Calculated properties

Compound; Symmetry; Case; observed; Method; Remark; Result
LuAlF6 (lutetium aluminum fluoride); Fm-3m; -; -; r2SCAN; -; theoretical energy gap 7.52 eV
AcIO; P4/nmm; -; -; r2SCAN+rVV10; -; cell volume per atom 27.8 A^3/atom
K2TlAc3Se6; I41/amd; -; -; r2SCAN+rVV10; -; "ρ_calc 6.03 g cm⁻³; formation energy with respect to competing phases 45 meV/atom; cohesive energy of the solid 4.57 eV per atom"
MnCr2O6 (manganese chromium oxide); P-1; -; -; r2SCAN+U; -; cell volume per atom 9.4 A^3/atom
EuNaO4P; C2/m; -; -; r2SCAN; the magnetic order is undecided; "largest atomic magnetic moment 6.73 μB; volume magnetization μ0M 0.88 T; energy advantage of parallel spin alignment over the best alternative arrangement 0.0 meV per magnetic atom"
Fe4BeP; I422; transition: Curie; -; PBE linear response, mean field; -; mean-field TC from linear-response exchange parameters 1422 K
BaWF6 (barium tungsten fluoride); C2/m; -; -; r2SCAN+U; the magnetic order is undecided; "largest atomic magnetic moment 0.92 μB; volume magnetization μ0M 0.19 T; energy advantage of parallel spin alignment over the best alternative arrangement 0.0 meV per magnetic atom"
Ag6Al2O9Si2; P-1; -; -; r2SCAN; -; "ρ_calc 5.52 g cm⁻³; formation energy with respect to competing phases 63 meV/atom; cohesive energy of the solid 4.96 eV per atom"
GeSeTe2Ti; Pnma; -; -; HSE06; -; theoretical energy gap 0.43 eV
Tl3Zn2F7 (thallium zinc fluoride); R3m; -; -; r2SCAN; -; "ρ_calc 6.52 g cm⁻³; formation energy with respect to competing phases 95 meV/atom; cohesive energy of the solid 3.44 eV per atom"
Cs3O3Sb; P6_3; -; Cs3O3Sb (P213): volume = 27.24 Å³/atom (293 K, diffraction); r2SCAN+rVV10; -; cell volume per atom 28.1 A^3/atom
NiCl2 (nickel chloride); Fd-3m; -; NiCl2 (R-3m): volume = 20.31 Å³/atom (diffraction); r2SCAN+U; -; cell volume per atom 20.3 A^3/atom
LaNi3Pt2 intermetallic; Cmmm; -; -; r2SCAN; -; "ρ_calc 12.31 g cm⁻³; formation energy with respect to competing phases -17 meV/atom; cohesive energy of the solid 5.48 eV per atom; density of states at the Fermi level 0.64 per eV per atom"
Cs2TlBiBr6; C2/m; -; -; the RPA on formation and cohesion (on PBEsol's orbitals); -; "formation energy E_f at the RPA level -1.36 eV per atom; RPA atomization energy per atom 2.56 eV per atom"
YCuCdTe3 (yttrium copper cadmium telluride); R3m; -; -; r2SCAN+rVV10; -; cell volume per atom 30.0 A^3/atom
GeMn2O5; C2/c; -; -; r2SCAN; -; "largest atomic magnetic moment 3.24 μB; volume magnetization μ0M 0.00 T; energy advantage of parallel spin alignment over the best alternative arrangement -52 meV per magnetic atom"
MgSn2F6 (magnesium tin fluoride); P2_1/c; -; -; r2SCAN; -; "ρ_calc 3.73 g cm⁻³; formation energy with respect to competing phases 24 meV/atom; cohesive energy of the solid 4.36 eV per atom"
LiSn2Te3 (lithium tin telluride); C2/c; -; -; r2SCAN; -; formation energy -0.46 eV per atom
CsO6ScSe2; P6_3mc; -; -; r2SCAN+rVV10; -; magnetic moment 0.00 μB per atom
SrPd3H (strontium palladium hydride); P4mm; -; -; r2SCAN; -; formation energy -0.40 eV per atom
matlockite-type BrCaH; -; -; -; HSE06; -; theoretical direct gap Eg^dir 5.20 eV
Ac2MnPdO6 (actinium manganese palladium oxide); C2/m; -; -; r2SCAN+U; the magnetic order is undecided; magnetic moment 0.00 μB per atom
F2Hg9O8; P-1; -; -; r2SCAN+D4; -; "ρ_calc 10.23 g cm⁻³; formation energy with respect to competing phases 24 meV/atom"
CuIMnSe; P4/nmm; -; -; PBE; -; formation energy -0.33 eV per atom